Computed values

Calculations on a (010)-oriented surface of monoclinic Zr$_2$Pt$_2$Ga intermetallic in C2/c, #15 (8.4 Å thick film) with vdW-DF2 (remark: doubtful: it includes the strain energy of another functional's geometry) yield a specific surface energy of 1.31 J m-2.
Calculations on a (10-11)-oriented surface of rhombohedral lithium calcium antimonide Li$_4$CaSb$_2$ in R-3m, #166 (7.9 Å thick film) with PBEsol+D3(BJ) yield a calculated lowest direct band-gap energy E$_{dir}$ of 0.810 eV.
Calculations on the (100) surface of In3BiTe4 in I4/mmm (6.2 Å film) with HISS yield a calculated bandgap of 0.00 eV.
Calculations on a (10-11)-oriented surface of hexagonal Mg$_2$Ga intermetallic in P6$_3$/mmc, #194 (10.6 Å thick film) with DFT (PBEsol) yield a work function φ of 3.80 eV.
Calculations on AgTeI in C2/m with DFT (PBEsol) yield a minimum atomic pair distance r$_{min}$ of 2.667 angstrom.
With MACE-MPA-0 (machine-learned potential), we obtain for MnCo5Ga6 in Immm a softest optical mode frequency at q = 0 (negative if unstable) of 87.92 cm^-1.
Calculations on Cs4KCuBi2 in R-3m with r2SCANh (remark: doubtful: it includes the strain energy of another functional's geometry) yield an energy relative to the composition-weighted average of Cs$_5$CuBi$_2$ and K$_5$CuBi$_2$ in their R-3m forms of 35.24 meV per atom.
With MACE-MPA-0 (machine-learned potential), we obtain for tetragonal AgAlSiTe$_4$ in I-4, #82 a K$_0$ of 28 GPa.
Calculations on a (010)-oriented surface of monoclinic Sb$_2$Se$_3$ in P2$_1$/m, #11 (4.0 Å thick film) with HISS yield an EA of 3.42 eV. Measurements on Sb2Se3 (Pnma) find an electron affinity of 4.15 eV.
With SOGGA, we obtain for a (11-20) slab of rubidium chromium vanadium chloride RbCrVCl$_6$ (approximately 9 Å thick) a largest atomic spin magnetic moment of 3.286 μ_B.
Calculations on orthorhombic hafnium nickel germanide Hf$_3$NiGe$_2$ in Pnma, #62 with HSEsol yield a near-Fermi-level density of states (DOS, window half-width ≈ 0.4 eV) of 0.405 states/eV per atom.
With DFT (r2SCAN), we obtain for a neutral Th-on-Fe antisite in ThFe4P12 in Im-3 (34-atom cell, from the pure elements) a formation energy of 6.33 eV.
Calculations on a (100)-oriented surface of tetragonal ScPd$_2$Cu intermetallic in I4/mmm, #139 (6.0 Å thick film) with DFT (r2SCAN) yield a mean distance to the closest neighbouring atom of 2.681 angstrom, a film thickness (nucleus to nucleus) of 4.023 angstrom and a minimum atomic pair distance r$_{min}$ of 2.657 angstrom.
With DFT-LDA, we obtain for a (11-20)-oriented surface of anti-CdCl2-type Cs$_2$O in R-3m, #166 (8.3 Å thick film) (remark: doubtful: it includes the strain energy of another functional's geometry) a specific surface energy of 0.25 J m-2.
With mBEEF, we obtain for a neutral N interstitial in rhombohedral Ti$_2$V$_2$C$_3$N in R-3m, #166 (32-atom cell, μ$_i$ = μ$_i$(pure element)) (remark: doubtful: it includes the strain energy of another functional's geometry) a formation energy of 3.80 eV.
Calculations on tetragonal LiBaOH in P4/nmm, #129 with hybrid DFT (HSE06) yield a calculated widest DOS gap near the Fermi level E$_F$ of 3.295 eV and a calculated occupied-unoccupied gap of 3.295 eV.
Calculations on tetragonal Sc$_2$VAsO$_8$ in I-4m2, #119 with hybrid DFT (HSE06) yield a calculated bandgap of 4.88 eV.
Calculations on tetragonal ZrIrRhIn intermetallic in I-4m2, #119 with BEEF-vdW yield a near-Fermi-level density of states (DOS, window half-width ≈ 0.4 eV) of 0.336 states/eV per atom.
Calculations on B4P2AsSb in Cm with PET-MAD-S 1.6 (machine-learned potential) yield a K$_0$ of 143 GPa.
Calculations on a (100)-oriented surface of orthorhombic TiNbMo$_4$ intermetallic in Cmmm, #65 (8.9 Å thick film) with DFT-LDA yield a near-Fermi-level density of states (DOS, window half-width ≈ 0.2 eV) of 0.900 states/eV per atom.
With hybrid DFT (HSE06), we obtain for chalcopyrite ZnSiP$_2$ in I-42d, #122 a unit-cell parameter a of 5.403 angstrom and a c lattice constant of 10.46 angstrom. As measured, it has a = 5.4, c = 10.44 Å.
Calculations on a neutral Ga-on-Co antisite in ZrCoGa2 in Cmcm (32-atom cell, from the pure elements) with hybrid DFT (HSE06) (remark: doubtful: it includes the strain energy of another functional's geometry) yield a formation energy of -0.42 eV.
Calculations on tetragonal MgZr$_4$Zn intermetallic in P4/mmm, #123 with SCAN+rVV10 (remark: doubtful: it includes the strain energy of another functional's geometry) yield a formation enthalpy of -0.10 eV/atom.
With DFT (r2SCAN), we obtain for Si substituting for Al in Heusler TiCo$_2$Al in Fm-3m, #225 (1 of 8 replaced) an energy of substitution of -0.45 eV.